| formula | space group | system | functional | remark | result | experiment |
|---|---|---|---|---|---|---|
| Cu$_{2}$SiS$_{3}$ | - | film, in (010) orientation,, ~11 Å thick, indexed on the ordered crystal's axes, outermost S replaced by Se | HSEsol | - | calculated band gap E$_{g}$ 1.0 eV | - |
| monoclinic In$_{7}$GaP$_{6}$Sb$_{2}$ | No. 8 | germanium on the indium site (Ge$_{In}$) (site 4 of 5), on 1 of 14 sublattice sites | r2SCAN meta-GGA | - | unit-cell parameter a 8.545 angstrom; lattice parameter b 8.479 angstrom; lattice parameter c 11.90 angstrom; average bond length at the dopant site (4 nearest neighbors) 2.510 angstrom; ΔV$_{atom}$/V$_{atom}$ -0.627 % | - |
| tetragonal CaLaSe$_{2}$ | No. 141 | neutral vacant selenium site (Va$_{Se}$), 32-atom simulation cell | r2SCAN meta-GGA | - | DOS within ~0.4 eV of E$_{F}$ 0.429 states/eV per atom | - |
| In3Ga2Al3P8 | Cm | Tl substituting for In (site 2 of 3), 1 in 6 | r2SCAN meta-GGA | - | calculated maximum bandgap in the neighbourhood of the Fermi energy 1.582 eV; calculated energy gap between occupied and unoccupied states 1.582 eV | - |
| SrGa2Te4 | Cccm | - | HSE06 hybrid DFT | - | calculated maximum bandgap in the neighbourhood of the Fermi energy 1.182 eV; calculated energy gap between occupied and unoccupied states 1.182 eV | SrGa2Te4 (I4/mcm): band gap 0.93 eV (powder, 295 K, diffuse reflectance) |
| tetragonal Ca$_{2}$Cu$_{3}$InGa$_{4}$ | No. 115 | neutral gallium-on-calcium antisite defect (Ga$_{Ca}$), 30-atom simulation cell | r2SCAN meta-GGA | - | DOS within ~0.4 eV of E$_{F}$ 0.396 states/eV per atom | - |
| rhombohedral Ag$_{3}$Cu$_{2}$ | No. 166 | (11$\bar{2}$0) surface, 11.1 Å thick film | r2SCAN+D4 | - | surface energy per unit area 1.3 J m-2 | - |
| orthorhombic zinc metavanadate (ZnV$_{2}$O$_{6}$) | No. 38 | neutral helium interstitial defect (He$_{i}$), 36-atom cell, μ$_{i}$ = μ$_{i}$(pure element) | TPSS | doubtful: it includes the strain energy of another functional's geometry | defect formation enthalpy ΔH$_{f}$ 0.2 eV | - |